Calculations on Zn3SSe2 (I-4m2) with DFT-PBE yield a bulk modulus B_0 of 61 GPa.
With BLYP+U, we obtain for Li2CoMn3O8 (R3m) (-1% isotropic strain within the (0001) plane) a highest spin magnetic moment among all atomic sites of 2.949 μB.
Calculations on α-cristobalite silica (P43212) (+6.75% [001]/[100] shear strain) with DFT (LDA) (remark: without LO-TO splitting) yield an ω_max(Γ) of 1190 1/cm. Experimentally, unstrained SiO2 (P41212) has a highest zone-centre phonon of 1196 cm⁻¹ (powder, infrared spectroscopy).
With DFT-PBE, we obtain for Hf4VCN4 (R3m) (remark: doubtful: it includes the strain energy of another functional's geometry) a formation energy of -1.6 eV per atom.
With PBE+D3(BJ), we obtain for 3R-NbS2 (R3m) an electronic density of states near the Fermi level (within about 0.2 eV) of 0.858 states/eV per atom and a Fermi velocity averaged over the Fermi surface of 2.494 10⁵ m/s.
With PET-MAD-S 1.6 (machine-learned potential), we obtain for Ti2Ag (I4/mmm) (at the lattice parameters of Zr2Ag) (remark: without LO-TO splitting) an ω_max(Γ) of 235 1/cm.
With DFT-r2SCAN, we obtain for KHg3NiF9 (P-6c2) a magnetic moment of 0.1 μ_B/atom.
With DFT-PBE, we obtain for manganese titanate (Imma) (remark: not the ground state) a magnetic moment of 1.0 μ_B/atom.
Calculations on iron (Fm-3m) with DFT-PBEsol yield an electronic density of states near the Fermi level (within about 0.2 eV) of 1.638 states/eV per atom, a Fermi velocity averaged over the Fermi surface of 3.706 10⁵ m/s, an energy relative to bcc of 77.01 meV per atom, a G_VRH of 197.9 GPa and an E_VRH of 493.9 GPa. Experiment gives Fe (Im-3m) a shear modulus of 81.6 GPa (293 K, soft) and a Young's modulus of 210 GPa (welded).
Calculations on a sheet of MgGe2O3 with DFT (LDA) yield an electron affinity (EA) of 2.5 eV.
With DFT (LDA), we obtain for cubic BaZrO3 (Pm-3m) an average electron effective mass of 0.47 m_0.
Calculations on SnPbGe2 (P-4m2) (uniaxial strain ε = -1% along [001]) with DFT-PBEsol yield a strain energy E_s of 0.471 meV per atom and a uniaxial tensile stress (negative in compression) of -0.469 GPa.
With rev-vdW-DF2, we obtain for SiCl3 (C2/m) a frequency of the lowest Γ-point optical mode (negative values denote imaginary frequencies) of 26.97 1/cm.
Calculations on Na4Fe3ZnAs4 (Pmm2) with DFT-PBE yield a cell volume per atom of 19 A^3/atom.
With DFT-r2SCAN, we obtain for elpasolite Cs2NaBiF6 (at the lattice parameters of Cs2NaYF6) an average electron effective mass of 1.57 m_0.
Calculations on K4AlTaCl12 (R-3m) (+1.6% isotropic strain within the (10-10) plane) with AM05 yield a direction-averaged hole mass m_h (harmonic mean) of 2.091 m_0.